compound  space group  case  functional  result  expt.
AuAgCs3I5  Pnma  -  HSE06  calculated min. direct gap 3.38 eV; calculated fundamental gap including spin–orbit effects 3.20 eV  -
OsTi3Na4O12  Pc  -  r²SCAN  D_calc 4.68 g cm⁻³; energy relative to competing phases 37 meV atom⁻¹; cohesive energy per atom 5.37 eV per atom  -
KICl4  I4/mcm  -  r²SCAN+rVV10  pressure coefficient of the mean refractive index 50.60 10⁻³ per GPa; maximum stress-optic coefficient 77.81 per TPa; largest longitudinal-mode acousto-optic figure of merit 192.47 10⁻¹⁵ s³/kg; highest value of the Brillouin figure n⁷p²/(ρv) 1131 10⁻⁹ m² s/kg  -
Be3NiMgLi  R3m  -  r²SCAN  D_calc 2.91 g cm⁻³; energy relative to competing phases 142 meV atom⁻¹; cohesive energy per atom 3.30 eV per atom; density of states at the Fermi energy 0.40 per eV per atom  -
Li3AlN2  I-42d  -  r²SCAN+rVV10  formation energy -0.98 eV per atom  Li3AlN2 (Ia-3): formation enthalpy -0.981 eV/atom (298 K, calorimetry)
ordered Rb0.5K0.5Sn2  Cm  -  r²SCAN  plasmonic quality factor −ε1/ε2 at 555 nm 0.00; R at 555 nm 44 %; luminous transmittance in daylight (10 nm film) 28 %; polarization-dependent reflectance difference (555 nm) 19 points  -
Sr2CoO3  C2/m  -  r²SCAN, averaged at 300 K  average effective mass of holes 7.71 mₑ  -
TaTi2N  R-3m  -  linear response in PBEsol  λ 0.50  -
Hg2GeO4  Fddd  -  r²SCAN+rVV10  me* 0.40 mₑ  -
ScCuBa2O4  P4/mmm  -  r²SCAN  D_calc 5.47 g cm⁻³; energy relative to competing phases -41 meV atom⁻¹; cohesive energy per atom 5.72 eV per atom  -
Al2MgGe3  P2/m  wavelength: 300, thickness: 10  PBEsol  minimum plasma energy over polarizations 8.34 eV; R at 300 nm 86 %; plasmonic quality factor −ε1/ε2 at 300 nm 3.24; L* 93; colour coordinate a* 0.00; b* value 0.00  -
Pd2Ga  Pnma  -  a learned potential, quasi-harmonic to first order, on a structure that the potential relaxed and DFT didn't  orientationally averaged coefficient of linear thermal expansion α at 300 K from a machine-learned interatomic potential 11.7 ×10⁻⁶ K⁻¹; average linear CTE (300–1000 K, MLIP) 12.1 ×10⁻⁶ K⁻¹; mean Grüneisen constant at 300 K using a machine-learned force field 2.18; constant-volume temperature derivative of pressure at 300 K from a machine-learned force field 6.02 MPa/K; MLIP-predicted coefficient of thermal expansion αa at 300 K 10.1 ×10⁻⁶ K⁻¹; linear thermal expansion coefficient along the b axis at 300 K from a machine-learned potential 12.6 ×10⁻⁶ K⁻¹  -